According to r2SCAN meta-GGA, ordered K0.5Li0.5PO3 (space group C2/c) has an average volume per atom of 14.0 A^3/atom. Measurements on K0.5Li0.5PO3 (C2/c) find a volume of 14.09 Å³/atom (diffraction).
According to r2SCAN+rVV10, AgIn2Se4 (space group I-4) has an average volume per atom of 27.3 A^3/atom.
According to r2SCAN+U, infinite-layer FeO2Sr has an average volume per atom of 13.9 A^3/atom. In the lab, FeO2Sr (P4/mmm) shows a volume of 13.84 Å³/atom (diffraction).
According to HSE06 hybrid DFT, cubic O2Zn has an average volume per atom of 9.7 A^3/atom.
According to r2SCAN meta-GGA, Ca2Cu3Si5 (space group Pm) has an average volume per atom of 16.4 A^3/atom.
At the r2SCAN meta-GGA level, B20-type GeMn shows an average volume per atom of 14.3 A^3/atom.
At the r2SCAN meta-GGA level, InNb (space group P4/mmm) shows an average volume per atom of 19.4 A^3/atom.
At the r2SCAN meta-GGA level, MnPtSb6 (space group C2/m) shows an average volume per atom of 26.6 A^3/atom.
At the r2SCAN meta-GGA level, ordered Mg0.75Cd0.25O (space group Cm) shows an average volume per atom of 12.9 A^3/atom.
At the r2SCAN meta-GGA level, Au2CdGeS4 (space group Pna21) shows an average volume per atom of 24.3 A^3/atom.
At the r2SCAN meta-GGA level, C3O2Zr8 (space group R-3m) shows an average volume per atom of 15.4 A^3/atom.
According to r2SCAN meta-GGA, LaAgO3 (space group Pnma) has an average volume per atom of 14.2 A^3/atom.
At the r2SCAN+rVV10 level, MgN2Ti (space group R-3m) shows an average volume per atom of 9.7 A^3/atom.
At the r2SCAN+rVV10 level, CHf2Pb MAX phase shows an average volume per atom of 17.8 A^3/atom.
According to r2SCAN meta-GGA, Sc3Al5O12 (space group R-3) has an average volume per atom of 9.7 A^3/atom.
At the r2SCAN+rVV10 level, CdCu2GeSeTe3 (space group Cm) shows an average volume per atom of 26.8 A^3/atom.
At the r2SCAN+rVV10 level, AsInO3 (space group R3m) shows an average volume per atom of 15.4 A^3/atom.
At the r2SCAN+U level, CrNbO6Ti (space group P42nm) shows an average volume per atom of 10.7 A^3/atom.
According to HSE06+D3, ZnGaAsTe (space group R3m) has an average volume per atom of 24.6 A^3/atom.
According to r2SCAN+rVV10, LiZn2InS4 (space group I-42m) has an average volume per atom of 20.7 A^3/atom.
At the r2SCANh level, CCaN2 (space group R-3m) shows an average volume per atom of 14.5 A^3/atom. In experiments on CCaN2 (R-3m), the volume is 14.54 Å³/atom (diffraction).
At the r2SCAN meta-GGA level, Sr5Ni2Sb (space group I4/mcm) shows an average volume per atom of 32.4 A^3/atom.
According to r2SCAN meta-GGA, Ge3La3Rh2 (space group Cmcm) has an average volume per atom of 23.0 A^3/atom.
According to r2SCAN+rVV10, BrITl (space group Pnna) has an average volume per atom of 39.2 A^3/atom.
According to r2SCAN meta-GGA, Ag2CaO4 (space group I41/a) has an average volume per atom of 12.7 A^3/atom.
At the r2SCAN+rVV10 level, AcGaN (space group R-3m) shows an average volume per atom of 20.9 A^3/atom.
According to r2SCAN+rVV10, Pd3AgBi (space group Cm) has an average volume per atom of 17.1 A^3/atom.
According to r2SCAN meta-GGA, Hf2La2O5S2 (space group I4/mmm) has an average volume per atom of 17.8 A^3/atom.
According to r2SCAN+U, LiNiO2 (space group C2/m) has an average volume per atom of 8.3 A^3/atom.
According to HSE06 hybrid DFT, Bi3In5S12 (space group P-1) has an average volume per atom of 23.4 A^3/atom.
According to r2SCAN meta-GGA, CdPSbSn (space group I212121) has an average volume per atom of 29.9 A^3/atom.
According to r2SCAN+rVV10, O14Rb3V5 (space group P31m) has an average volume per atom of 15.2 A^3/atom. When O14Rb3V5 (P31m) is measured, the volume is 15.78 Å³/atom (293 K, diffraction).